First-principles data

| formula | symmetry | case | functional | remark | result | experiment |
|---|---|---|---|---|---|---|
| ordered In0.5Ga0.5P0.75As0.25 | R3m | uniaxial [0001] strain of -1.5% | MACE-MPA-0 (machine-learned potential) | - | energy relative to the unstrained cell 1.854 meV/atom; uniaxial stress, positive in tension -1.595 GPa | - |
| ReSTe | P-6m2 | - | DFT (r2SCAN) | - | density of states within about 0.2 eV of the Fermi level 0.837 states/eV per atom | - |
| AlI3 | - | 2D sheet | hybrid DFT (HSE06) | - | theoretical band gap 3.4 eV | - |
| Ge3Si2 | R3m | +1.5% biaxial strain in the (100) plane | vdW-DF-C09 | - | theoretical band gap 0.2 eV | Si0.4Ge0.6 (alloy, amorphous): optical gap = 1.53 eV (film, hydrogenated (about 10 at.% H), E04 gap (absorption 10^4 cm-1), photothermal deflection spectroscopy) |
| BiFe2SbO6 | Cm | +1% equibiaxial strain in (100) | PW91 | - | magnetic moment 1.0 μB per atom | - |
| Ta3VO10 | Amm2 | +0.8% equibiaxial strain in (001) | DFT (r2SCAN) | doubtful | electron effective mass 1.49 electron masses | - |
| Sc3AlN4 | Pm-3m | - | r2SCAN+rVV10 | - | theoretical smallest direct gap 0.812 eV | - |
| CeAsO | P4/nmm | - | DFT (PBE) | - | spin polarisation near the Fermi level 74.02 %; largest spin moment on one atom 0.615 μB | - |
| ordered AlP0.25As0.5Sb0.25 | Pm | uniaxial [001] strain of +1.6% | DFT (PBEsol) | doubtful | hole mass (harmonic mean over directions) 0.372 m_e | - |
| Zr2NbAl9 | C2/m | - | MACE-MPA-0 (machine-learned potential) | - | bulk modulus 124 GPa | - |
| ordered In0.8Ga0.2P0.4As0.6 | Imm2 | +1% equibiaxial strain in (100) | MACE-MPA-0 (machine-learned potential) | - | volume 28 Å³ per atom | - |
| 1T-SnSe2 | P-3m1 | at 4 GPa | DFT (LDA) | - | volume 23 Å³ per atom | SnSe2 (P-3m1) at ambient pressure: volume = 25.74 Å³/atom (diffraction) |
| CoZnO2 | P3m1 | moments aligned ferromagnetically | PBE+U | - | magnetic moment 0.8 μB per atom | - |
| LaPbAlTiO6 | P42/mmc | -1% equibiaxial strain in (001) | DFT (PBEsol) | - | hole mass (harmonic mean over directions) 0.794 m_e; energy relative to the unstrained cell 2.774 meV/atom; mean in-plane stress, positive in tension -3.711 GPa | - |
| ordered GeSe0.5Te0.5 | - | 2D sheet | rev-vdW-DF2 | - | hole mass (harmonic mean over directions) 0.138 m_e | - |
| HfMoS4 | P-6m2 | (0001)-plane biaxial strain: -1.5%, cell clamped out of plane | PBE+D3(BJ) | - | energy relative to the unstrained cell 6.996 meV/atom; mean in-plane stress, positive in tension -3.806 GPa | - |